Computed values

GGA-PBEsol run on Ge2SeTe (R-3m, rhombohedral), at 1 GPa finished: volume = 23 Å³ per atom
GGA-PBE run on CsNaAu2 intermetallic (P4/mmm, tetragonal) finished: volume = 31 Å³ per atom
WC run on Sn2SSe (P4/mmm, tetragonal) finished: lowest optical phonon at the zone centre (negative if imaginary) = -55.67 cm⁻¹
GGA-PBE run on yttrium scandium indium nitride (Y9Sc2InN12) (C2/m, monoclinic), uniaxial strain ε = +3% along [001] finished: volume = 14 Å³ per atom
Stillinger-Weber (force field) run on wurtzite HgS (P63mc, hexagonal), uniaxial strain ε = -2.4% along [11-20] finished: volume = 25 Å³ per atom [experiment: unstrained HgS (F-43m): volume = 25.05 Å³/atom (diffraction)]
PET-MAD-S 1.6 (machine-learned potential) run on YScSi2O7 (C2, monoclinic), under biaxial strain of +2.4% in the (001) plane finished: volume = 12 Å³ per atom
LDA run on Zn3SiO5 (P4/nmm, tetragonal), under biaxial strain of +1% in the (001) plane (remark: doubtful) finished: hole mass (harmonic mean over directions) = 1.423 m_e
PET-MAD-S 1.6 (machine-learned potential) run on Ga3As2Sb (P3m1, trigonal) finished: lowest optical phonon at the zone centre (negative if imaginary) = 50.69 cm⁻¹
r²SCAN run on hexagonal FeGe (P6/mmm) finished: net magnetic moment = 1.1 μB per atom [experiment: FeGe (B20, P213): saturation moment per atom = 0.5 μB (bulk, field-saturated helimagnet)]
GGA-PBE run on MoMg intermetallic (Pm-3m, cubic), constrained to the TiMg lattice (remark: doubtful) finished: net magnetic moment = 0.6 μB per atom
GGA-PBE run on MoTiAgAl6 intermetallic (P2, monoclinic), at 7.5 GPa finished: density of states within about 0.2 eV of the Fermi level = 0.671 states/eV per atom
GGA-PBE run on cubic LaAlO3 (Pm-3m), +1.5% biaxial strain in the (111) plane finished: volume = 11 Å³ per atom [experiment: unstrained LaAlO3 (Pm-3m): volume = 11.11 Å³/atom (diffraction)]
GGA-PBE run on 3R-TaS2 (R3m) finished: density of states within about 0.2 eV of the Fermi level = 0.733 states/eV per atom, mean Fermi velocity = 2.770 10⁵ m/s
PET-OMat-S (machine-learned potential) run on ruthenium nickel silicide (Ru2NiSi6) (I4/mmm, tetragonal) finished: formation energy = -0.3 eV per atom
GGA-PBEsol run on cadmium indium selenide (CdIn2Se4) (Aem2, orthorhombic), constrained to the ZnIn2Se4 lattice finished: mean electron effective mass = 0.08 electron masses [experiment: unstrained CdIn2Se4 (α, P-42m): electron mass = 0.15 m_e (300 K, thermoelectric power)]
r²SCAN run on InGaAlSb3 (Cc) finished: density = 5.141 g/cm³, mean distance to the nearest neighbour = 2.687 Å, lattice constant a = 7.694 Å, lattice constant b = 13.35 Å, lattice constant c = 7.685 Å, β of the conventional cell = 109.2 °
rev-vdW-DF2 run on indium gallium selenide (InGaSe2) (R3m, rhombohedral), uniaxial strain ε = +3% along [1-100] (remark: without LO-TO splitting) finished: highest zone-center phonon frequency = 252 cm⁻¹
LDA run on niobium oxide (Nb2O5) (Pmm2, orthorhombic), under biaxial strain of +0.5% in the (010) plane finished: hole mass (harmonic mean over directions) = 1.893 m_e
MACE-MPA-0 (machine-learned potential) run on EuPdCdZn intermetallic (F-43m, cubic) finished: shear modulus (Hill average) = 2.90 GPa, Young's modulus (Hill average) = 8.53 GPa, elastic constant C11 = 61.48 GPa, elastic constant C12 = 46.60 GPa, elastic constant C44 = 1.35 GPa, Poisson's ratio (Hill average) = 0.472
PET-OMat-S (machine-learned potential) run on Re3Co5 intermetallic (Pmm2, orthorhombic), under biaxial strain of -2.4% in the (010) plane finished: volume = 12 Å³ per atom
r²SCANh run on Cd5S2Se2Te (I-4m2, tetragonal), -4.5% strain along [001], no Poisson relaxation finished: computed smallest direct gap = 1.704 eV
r²SCAN run on molybdenum iridium germanide (MoIrGe2) (P21, monoclinic), under biaxial strain of -0.8% in the (001) plane finished: volume = 15 Å³ per atom
GGA-PBEsol run on ZnHgSSe (R3m, rhombohedral), +2% strain along [11-20], no Poisson relaxation finished: energy relative to the unstrained cell = 2.545 meV/atom, uniaxial stress, positive in tension = 1.822 GPa
GGA-PBEsol run on In3ScN4 (P3m1), on the lattice of In3AlN4 finished: hole mass (harmonic mean over directions) = 0.337 m_e
PET-OMAD-S (machine-learned potential) run on mercury gallium aluminum telluride (HgGaAlTe4) (I-4, tetragonal) finished: shear modulus (Hill average) = 16.53 GPa, Young's modulus (Hill average) = 41.55 GPa, elastic constant C11 = 40.04 GPa, elastic constant C12 = 17.61 GPa, elastic constant C13 = 24.26 GPa, elastic constant C33 = 47.77 GPa
GGA-PBEsol run on vanadium silicide (V3Si) (Pm-3n, cubic), constrained to the Cr3Si lattice finished: mean distance to the nearest neighbour = 2.302 Å, mean distance from the V site to its 14 nearest neighbours = 2.598 Å
GGA-PBE run on HfTaFe4 intermetallic (P-3m1, trigonal) finished: largest spin moment on one atom = 1.660 μB
r²SCAN run on cryolite-type Na3LuF6 finished: density = 4.360 g/cm³, mean distance to the nearest neighbour = 2.164 Å, lattice constant a = 5.655 Å, lattice constant b = 5.859 Å, lattice constant c = 9.833 Å, β of the conventional cell = 123.2 °
PET-OMat-S (machine-learned potential) run on RhCoPtAl3 intermetallic (P4mm, tetragonal) (remark: without LO-TO splitting) finished: highest zone-center phonon frequency = 384 cm⁻¹
GW (G0W0 from PBE) run on tetragonal PbTiO3 (P4mm, tetragonal) finished: computed smallest direct gap = 4.441 eV
GGA-PBEsol run on Ba2Fe2OS2F2 (I4/mmm, tetragonal) (remark: doubtful: the average over energy may be far from the value at the Fermi level itself, and can even change the other way) finished: density of states within about 0.2 eV of the Fermi level = 0.452 states/eV per atom, spin polarisation near the Fermi level = -41.59 %
WC run on magnesium zinc oxide (Mg2ZnO3) (Immm, orthorhombic) finished: computed smallest direct gap = 3.213 eV